PET-MAD-S 1.6 (machine-learned potential) gives NaCsGeCl₆ in F4̄3m, No. 216 (remark: without LO-TO splitting) an ω_max(Γ) of 311 cm^-1.

PBEsol+D3(BJ) predicts that anatase (TiO₂) (+2% isotropic strain within the (001) plane) (remark: without LO-TO splitting) has an ω_max(Γ) of 581 cm^-1. In the lab, unstrained TiO2 (anatase, I41/amd) shows a highest zone-centre phonon of 639 cm⁻¹ (powder, Raman).

r2SCAN predicts that InF₃ in R3̄c, No. 167 (remark: without LO-TO splitting) has an ω_max(Γ) of 597 cm^-1.

MACE-MPA-0 (machine-learned potential) predicts that LiInO2 in R-3m (remark: without LO-TO splitting) has an ω_max(Γ) of 781 cm^-1.

PET-MAD-S 1.6 (machine-learned potential) predicts that SnSi2 in I-4m2 (-1.6% biaxial strain in the (110) plane) (remark: without LO-TO splitting) has an ω_max(Γ) of 452 cm^-1.

PET-MAD-S 1.6 (machine-learned potential) predicts that YScAlN₃ in P3m1, No. 156 (remark: without LO-TO splitting) has an ω_max(Γ) of 705 cm^-1.

r2SCAN predicts that ordered Si₀.₆₂₅Ge₀.₃₇₅ in P4̄3m, No. 215 (uniaxial strain ε = -2.25% along [110]) (remark: without LO-TO splitting) has an ω_max(Γ) of 485 cm^-1.

PBEsol gives HgIn in R-3m (+2.4% biaxial strain in the (0001) plane) (remark: without LO-TO splitting) an ω_max(Γ) of 125 cm^-1.